Calculated properties

## La₂PdSb₂ [#186]
r²SCAN+rVV10 results
cell volume per atom: 29 Å³/atom

## CdGeO₃ ilmenite
r²SCAN results
cell volume per atom: 11 Å³/atom
observed: CdGeO3 (C2/c): volume 13.41 Å³/atom (diffraction)